Computed values

## Ga2Ag2S3Se (R3m, no. 160), at the lattice parameters of In2Ga2S3Se
optB88-vdW results
theoretical bandgap: 0.00 eV

## ordered InAs0.8Sb0.2 (I-4m2, no. 119)
optB88-vdW results
theoretical bandgap: 0.00 eV

## ordered In0.8Al0.2As (R3m, no. 160), at the lattice parameters of In4AlP5
GW (G0W0 from r2SCAN) results
theoretical bandgap: 1.42 eV

## In2SbAsS6 (Pmn2_1, no. 31)
PBEsol+D3(BJ) results
theoretical bandgap: 1.23 eV

## ordered Zr0.25Ti0.75C (Pmmm, no. 47)
HSEsol results
theoretical bandgap: 0.00 eV

## CsCdTlCl6 (P312), -0.75% biaxial strain in the (0001) plane
PBEsol results
theoretical bandgap: 2.48 eV

## Zr3S2Se4 (P3m1, no. 156)
sX-LDA results
theoretical bandgap: 0.77 eV

## ordered Sn0.6Si0.3Ge0.1 (R3m, no. 160)
r2SCAN+rVV10+SOC results
theoretical bandgap: 0.00 eV

## LiNbIrGa (F-43m)
r²SCAN results
theoretical bandgap: 0.63 eV

## Sr2SbH (P4/nmm, no. 129)
TASK results
theoretical bandgap: 2.06 eV

## HgGa4As4S (R3m)
HSE06 results
theoretical bandgap: 1.06 eV

## Cd3Zn2Se2Te3 (Imm2), +1% biaxial strain in the (010) plane
HSE06 results
theoretical bandgap: 1.42 eV

## dicalcium cuprate (Immm, no. 71), +1% uniaxial strain parallel to [001]
HSE06 results
theoretical bandgap: 0.00 eV
experiment: unstrained Ca2CuO3 (Immm): band gap = 1.7 eV (electron spectroscopy)

## SnHgCu2STe3 (Cm, no. 8), pressurized to 1.5 GPa
optB88-vdW results
theoretical bandgap: 0.00 eV

## TlNa2PBr6 (R-3, no. 148)
PBEsol results
theoretical bandgap: 1.78 eV

## Pd2GaAl2 (P-3m1)
HSE06 results
theoretical bandgap: 0.00 eV